First-principles data

According to DFT (r2SCAN), Zr6AlAs2 [P-62m] has a bulk modulus of 124 GPa. At the G₀W₀@r2SCAN level, CdAs2 (cadmium diarsenide) [I4_122] shows a theoretical band gap by G0W0 of 0.94 eV. As measured, it has a band gap of 0.99 eV (300 K, optical absorption). At the DFT (r2SCAN) level, Hf2Sn2C [P-3m1] shows an energy of formation of -0.46 eV/atom. At the DFT (r2SCAN) level, a (10-11)-oriented surface of ErZr2Fe9 [R-3m] shows a work function of 3.38 eV. At the DFT (r2SCAN) level, a (10-10)-oriented surface of NaPO3NH3 (monosodium phosphoramidate) [P6_3] shows an ionization energy of 5.24 eV. At the r2SCAN+rVV10 level, FeAu3In20Se32 [C2] shows an energy of formation of -0.59 eV/atom. According to r2SCAN+U, CaCo15(CO3)16 [R-3] has a shear modulus of 58 GPa and a Young's modulus of 151 GPa. According to DFT (r2SCAN), Ba2ZnO3 [Pnma] has a volume of 17.2 Å³/atom. Experiment gives Ba2ZnO3 (C2/c) a volume of 17.36 Å³/atom (diffraction). At the r2SCAN+U level, Li5Fe3Ti2O10 [P-1] shows a density of 4.10 g/cm³ and an energy above competing phases of 35 meV/atom. According to DFT (r2SCAN), a (100)-oriented surface of AgHgF4 [I4/mcm] has a surface energy of 0.39 J/m2. According to DFT (r2SCAN), YTa3N6 [Ia-3] has a volume of 12.4 Å³/atom. According to r2SCAN+rVV10, RuZn16Sn15Sb16As16 [P1] has a density of 5.72 g/cm³, an energy above competing phases of 43 meV/atom and a cohesive energy of 2.93 eV/atom. At the hybrid DFT (HSE06) level, Hf2ZrN4 [Pnma] shows a theoretical band gap of 0.58 eV. At the r2SCANh level, LiBe7Sn8As16 [I-4] shows a theoretical band gap of 0.00 eV. At the r2SCAN+rVV10 level, Na2CdS2 [Ibam] shows a density of 3.22 g/cm³, an energy above competing phases of 48 meV/atom and a cohesive energy of 3.01 eV/atom. According to DFT (r2SCAN), Hf4N3 [R3m] has a net moment of 0.10 μB/atom.